First-principles data

PET-OMat-S+D3(BJ) (machine-learned potential) gives ScTaO4 in C2/c (-1.2% biaxial strain in the (001) plane) an E_strain of 2.396 meV per atom and a mean in-plane normal stress in the tension-positive convention of -3.012 GPa. MACE-MPA-0 (machine-learned potential) gives ordered Sr₀.₅Ca₀.₅Ge in Amm2, orthorhombic a Γ-point frequency of the computational cell's topmost phonon branch of 193.6 cm^-1 and an energy of mixing ΔE_mix (reference states: SrGe and CaGe, both in space group Cmcm) of 11.78 meV per atom. PET-OMAD-S (machine-learned potential) gives Ti₃InAl₂ in P4/mmm, tetragonal a shear modulus (VRH average) of 56.71 GPa, a Hill-averaged Young's modulus of 144.6 GPa, an elastic tensor component C11 of 179.1 GPa, an elastic tensor component C12 of 58.72 GPa, an elastic tensor component C13 of 86.38 GPa and an elastic tensor component C33 of 143.5 GPa. r2SCAN meta-GGA gives Y3Au2In in P4/mmm (-1% biaxial strain in the (100) plane) an atomic volume of 24.1 Å³/atom. Experiment gives YNbO4 (C2/c) a volume of 12.36 Å³/atom (diffraction). r2SCAN meta-GGA gives YNbO4 in P2/c an atomic volume of 12.2 Å³/atom. r2SCAN meta-GGA gives ordered Ge₂.₅Si₁.₅C₃ in Cm, monoclinic (remark: without LO-TO splitting) a top zone-centre optical mode of 896 cm^-1. r2SCAN meta-GGA predicts that BaZnAgSnGe in Imm2, orthorhombic has a softest optical mode frequency at q = 0 (negative if unstable) of 25.33 cm^-1. r2SCAN+rVV10 gives PbVO₂H in P4/mmm, tetragonal (remark: not the ground state) an atomic volume of 11.5 Å³/atom. PBE0-1/3+SOC predicts that wurtzite SiGe in P63mc has an atomic volume of 21.2 Å³/atom. r2SCAN meta-GGA predicts that ordered Cu₂ZrSe₁.₅S₁.₅ in Cm, monoclinic ((001) in-plane biaxial strain of -4.5%) (remark: without LO-TO splitting) has a top zone-centre optical mode of 360 cm^-1. r2SCAN meta-GGA predicts that Cs4AuHCl2 in P2/m (+1.5% uniaxial strain along [010], other dimensions held) (remark: without LO-TO splitting) has a top zone-centre optical mode of 402 cm^-1. HSE06 hybrid DFT gives CoPSe in P2₁3, cubic a computed Eg of 1.68 eV. DFT (PBEsol) predicts that YCuS2 in R-3m has an E_form of -1.30 eV per atom. optB88-vdW gives TaHfVN₃ in P6̄, hexagonal (remark: doubtful: it includes the strain energy of another functional's geometry) an E_form of -1.30 eV per atom. r2SCAN+rVV10 predicts that Ti₂Sn₂PtS₁₀ in P3̄m1, trigonal has a direction-averaged hole mass mh (harmonic mean) of 1.314 m_0. DFT (PBEsol) gives ZrRuNiAl in F4̄3m, cubic an elastic tensor component C44 of 81.30 GPa, a Poisson's ratio (Voigt–Reuss–Hill average) of 0.381, a longitudinal acoustic velocity (polycrystalline average) of 5.607 km s⁻¹, an aggregate shear-wave velocity VS of 2.459 km s⁻¹ and a Debye temperature from elastic constants of 338.3 K. TASK predicts that ordered Ga₀.₅Al₀.₅P₀.₅Sb₀.₅ in Pmc2₁, orthorhombic has a computed direct band gap of 1.046 eV. WC gives Na3H2At in I4/mmm a me* of 0.45 m_0. HSE06 hybrid DFT gives quaternary Heusler MnCoNiSn a computed Eg of 0.00 eV. HSE06 hybrid DFT gives ordered Ba₀.₅Sr₀.₅Ni₂ in Immm, orthorhombic (remark: without LO-TO splitting) a top zone-centre optical mode of 256 cm^-1. optB88-vdW predicts that Ag₂Te₂Se in C2/m, monoclinic (remark: without LO-TO splitting) has a top zone-centre optical mode of 166 cm^-1. DFT (PBEsol) predicts that AlB₂ in P6/mmm, hexagonal (+0.5% strain applied along the [0001] axis) has an electronic DOS in a window of about ±0.2 eV centered on the Fermi energy of 0.125 states/eV per atom, an E_strain of 0.321 meV per atom and a σ (uniaxial, tension positive) of 2.199 GPa. SevenNet-l3i5 (machine-learned potential) predicts that ZnCrP₂O₇ in P1, triclinic has an atomic volume of 11.9 Å³/atom. DFT-LDA predicts that ordered Sc₀.₅Al₀.₅N in P3m1, trigonal ((112̄0) in-plane biaxial strain of +2%) has a computed Eg of 2.94 eV. r2SCAN+D3(BJ)-ATM predicts that ordered Ba₂Sn₀.₅Ge₀.₅Se₀.₅S₃.₅ in P1, triclinic (remark: doubtful: it includes the strain energy of another functional's geometry) has an energy of mixing ΔE_mix (reference states: Ba₄Sn₂SeS₇ and Ba₄Ge₂SeS₇, both in space group P1) of 6.489 meV per atom. optB88-vdW predicts that ordered AlP₀.₆As₀.₄ in Imm2, orthorhombic (remark: doubtful) has a me* of 0.33 m_0. HLE16 predicts that FrRbAg₂Te₂ in P3̄m1, trigonal has a direction-averaged hole mass mh (harmonic mean) of 0.342 m_0. AM05 predicts that MgRuNi₂C in P4/mmm, tetragonal has an atomic volume of 11.4 Å³/atom. As measured, Cs2PtCl6 (Fm-3m) has a highest zone-centre phonon of 335 cm⁻¹ (powder, Raman). DFT (PBEsol) predicts that Cs₂PtCl₆ in Fm3̄m, cubic (remark: without LO-TO splitting) has a top zone-centre optical mode of 334 cm^-1. CHGNet 0.3.0 (machine-learned potential) predicts that B20-type MnGe (at 15 gigapascals) has an atomic volume of 11.9 Å³/atom. r2SCAN meta-GGA gives BaAlGaB₂O₇ in R3, rhombohedral (+2.4% axial strain along [112̄0] at fixed cross-section) an E_strain of 4.809 meV per atom and a σ (uniaxial, tension positive) of 4.186 GPa. DFT-LDA gives LaMo₂Ge₂C in P4/mmm, tetragonal a computed Eg of 0.00 eV.